Simulation summary

Zr3Te (space group I-4) by DFT (r2SCAN) → magnetization M 0.00 μB per atom
FeNbP (space group Pnma) by DFT (r2SCAN) → magnetization M 0.00 μB per atom
cadmium aluminum selenide (space group I-42m) by r²SCAN+rVV10 → magnetization M 0.00 μB per atom
BaSrScAlPo5 (space group Pnma) by r²SCAN+rVV10 → magnetization M 0.00 μB per atom
CeRh2Ir (space group P4/mmm) by DFT-PBE → magnetization M 0.00 μB per atom
LaBaNa3O4 (space group P2_1/m) by DFT (r2SCAN) → magnetization M 0.00 μB per atom
LaLuS3 (space group Pnma) by DFT (r2SCAN) → magnetization M 0.00 μB per atom
BeCaSi (space group P6_3/mmc) by DFT (r2SCAN) → magnetization M 0.00 μB per atom
Mo2Ba3O9 (space group P6_3/mmc) by DFT (r2SCAN) → magnetization M 0.00 μB per atom
SnMg3SrSbF (space group P4/nmm) by DFT (r2SCAN) → magnetization M 0.00 μB per atom
OsRe4TiN2 (space group P-3m1) by DFT (r2SCAN) → magnetization M 0.00 μB per atom
Cd2EuSb2 (space group P-3m1) by r²SCAN+rVV10 (remark: the magnetic order is undecided) → magnetization M 1.40 μB per atom [lab value: saturation moment per atom = 1.39 μB (trigonal layered, CaAl2Si2 type, single crystal, 1.8 K, SQUID magnetization)]
Pd4NaRbP4 (space group Amm2) by DFT (r2SCAN) → magnetization M 0.00 μB per atom
B2SeS (space group P2/m) by rev-vdW-DF2 → magnetization M 0.00 μB per atom
Ca3PCl3 perovskite by r²SCAN+rVV10 → magnetization M 0.00 μB per atom
ScAlCS (space group P63mc) by DFT (r2SCAN) → magnetization M 0.00 μB per atom
RbGaO2 (space group I-42d) by DFT (r2SCAN) → magnetization M 0.00 μB per atom
YLuO2Cl2 (space group P4mm) by r²SCAN+rVV10 → magnetization M 0.00 μB per atom
BeBaS2 (space group P2_1/c) by r²SCAN+rVV10 → magnetization M 0.00 μB per atom
Ni2Th (space group P4/nmm) by DFT-PBE → magnetization M 0.00 μB per atom
TlBiP2O8 (space group Pm) by r²SCAN+rVV10 → magnetization M 0.00 μB per atom
SrAl2S4 (space group I422) by DFT (r2SCAN) → magnetization M 0.00 μB per atom
Mg5SiAs2 (space group R-3m) by DFT (r2SCAN) → magnetization M 0.00 μB per atom
Cs2ZrO3 (space group Cmcm) by DFT (r2SCAN) → magnetization M 0.00 μB per atom
SrIr2B2 (space group I4/mmm) by DFT-PBE → magnetization M 0.00 μB per atom
beta-K2SO4-type barium orthosilicate by DFT (r2SCAN) → magnetization M 0.00 μB per atom
WNa2S4 (space group I-42m) by r²SCAN+rVV10 → magnetization M 0.00 μB per atom
TiZn2PbO6 (space group R3) by r²SCAN+rVV10 → magnetization M 0.00 μB per atom
Lu3SbS6 (space group R3) by r²SCAN+rVV10 → magnetization M 0.00 μB per atom
Ru3PrB2 (space group P6/mmm) by DFT (r2SCAN) (remark: 4f moments left out) → magnetization M 0.00 μB per atom
C15 Pt2Pr by DFT (r2SCAN) (remark: 4f moments left out) → magnetization M 0.00 μB per atom
Hf3NaP4 (space group R-3m) by DFT (r2SCAN) → magnetization M 0.00 μB per atom